Simulation summary

monoclinic Cu2ZnSiS4 (space group Pc, monoclinic), biaxially strained by +1.2% in the (100) plane; DFT (PBEsol) (remark: without LO-TO splitting); top optical phonon: 496 cm-1
trigonal Rb2LiAlF6 (space group P-3m1, trigonal), biaxially strained by -1% in the (11-20) plane; PET-MAD-S 1.6 (machine-learned potential) (remark: without LO-TO splitting); top optical phonon: 727 cm-1
rhombohedral MgBeZn2Te4 (space group R3m, rhombohedral), biaxially strained by -1.6% in the (10-10) plane; DFT (r2SCAN) (remark: without LO-TO splitting); top optical phonon: 478 cm-1
tetragonal In4AsPSb2 (space group I-4, tetragonal); MACE-MPA-0+D3(BJ) (machine-learned potential) (remark: without LO-TO splitting); top optical phonon: 310 cm-1
orthorhombic Ti2WMoS2Se6 (space group Pmm2, orthorhombic), biaxially strained by +1% in the (010) plane; r2SCAN+D3(BJ) (remark: without LO-TO splitting); top optical phonon: 384 cm-1
NiAs-type ScTe, ε_biax = +2% in the (11-20) plane, all other strains zero; MACE-MPA-0 (machine-learned potential) (remark: without LO-TO splitting); top optical phonon: 155 cm-1
tetragonal SrTaIr (space group P4/nmm, tetragonal); PET-OMAD-S (machine-learned potential) (remark: without LO-TO splitting); top optical phonon: 206 cm-1
C5H3ClN2O2 (space group P1), at 6 GPa; r2SCAN+D3(BJ) (remark: without LO-TO splitting); top optical phonon: 3274 cm-1
Li4HF3 (space group Pm-3m), +2.25% shear strain between [110] and [001]; DFT (PBEsol) (remark: without LO-TO splitting); top optical phonon: 949 cm-1
tetragonal LaMnFeSi2 (space group I-4m2, tetragonal); DFT (r2SCAN) (remark: without LO-TO splitting); top optical phonon: 326 cm-1
BeCdZn2S4 (space group I-42m); DFT (r2SCAN) (remark: without LO-TO splitting); top optical phonon: 521 cm-1
tetragonal Sc2S (space group P4/nmm, tetragonal); hybrid DFT (HSE06) (remark: without LO-TO splitting); top optical phonon: 351 cm-1
B8 MgTe, biaxially strained by +1.5% in the (0001) plane; r2SCAN+D3(BJ)-ATM (remark: without LO-TO splitting); top optical phonon: 310 cm-1
tetragonal Ta3CuZn2 (space group P4/mmm, tetragonal); DFT (PBEsol) (remark: without LO-TO splitting); top optical phonon: 234 cm-1
Ti2AgH2 (space group I4/mmm), on the lattice of Ti2FeH2; DFT (PBEsol) (remark: without LO-TO splitting); top optical phonon: 1487 cm-1
cubic NaCaBi (space group F-43m, cubic); DFT (PBEsol) (remark: without LO-TO splitting); top optical phonon: 164 cm-1
tetragonal CaSiN2 (space group I-42d, tetragonal), under an applied pressure of 15 GPa; DFT (r2SCAN) (remark: without LO-TO splitting); top optical phonon: 986 cm-1
trigonal BiSBr (space group P3m1, trigonal); rVV10 (remark: without LO-TO splitting); top optical phonon: 243 cm-1; vs lab value: BiSBr (Pnma): highest zone-centre phonon 287 cm⁻¹ (at room temperature, by Raman spectroscopy, on crystals)
tetragonal CsNaOsO4 (space group I-4, tetragonal), biaxially strained by -1% in the (100) plane; DFT (r2SCAN) (remark: without LO-TO splitting); top optical phonon: 900 cm-1
monoclinic Zn3Al (space group C2/m, monoclinic), ε_biax = +2% in the (010) plane, all other strains zero; DFT (PBEsol) (remark: without LO-TO splitting); top optical phonon: 257 cm-1
hexagonal PF5 (space group P6_3/mmc, hexagonal), under an applied pressure of 1.5 GPa; vdW-DF2 (remark: without LO-TO splitting); top optical phonon: 899 cm-1
orthorhombic Y2SeO5 (space group Aem2, orthorhombic); HSE06+D3(BJ) (remark: without LO-TO splitting); top optical phonon: 869 cm-1
orthorhombic LaCu4In (space group Cmmm, orthorhombic); hybrid DFT (HSE06) (remark: without LO-TO splitting); top optical phonon: 212 cm-1
orthorhombic Nb5Mn (space group Cmmm, orthorhombic); hybrid DFT (HSE06) (remark: without LO-TO splitting); top optical phonon: 271 cm-1
cubic Cs2NaRhCl6 (space group Fm-3m, cubic); DFT (PBEsol) (remark: without LO-TO splitting); top optical phonon: 318 cm-1
VRuAgAu (space group Pmmm); PET-OMat-S (machine-learned potential) (remark: without LO-TO splitting); top optical phonon: 215 cm-1
MnSiO3 (space group R-3), +1.6% biaxial strain in the (0001) plane; HISS (remark: without LO-TO splitting); top optical phonon: 817 cm-1
CdSiP2 (space group I-42d); DFT (PBEsol) (remark: without LO-TO splitting); top optical phonon: 476 cm-1
tetragonal LaCuBi2 (space group P4/nmm, tetragonal); hybrid DFT (HSE06) (remark: without LO-TO splitting); top optical phonon: 139 cm-1
Na4Au2PBi (space group Amm2); DFT (LDA) (remark: without LO-TO splitting); top optical phonon: 322 cm-1
half-Heusler ScPtBi; DFT (PBEsol) (remark: without LO-TO splitting); top optical phonon: 202 cm-1
hexagonal Sc2PBi (space group P6_3/mmc, hexagonal), biaxially strained by +0.5% in the (11-20) plane; DFT (PBEsol) (remark: without LO-TO splitting); top optical phonon: 341 cm-1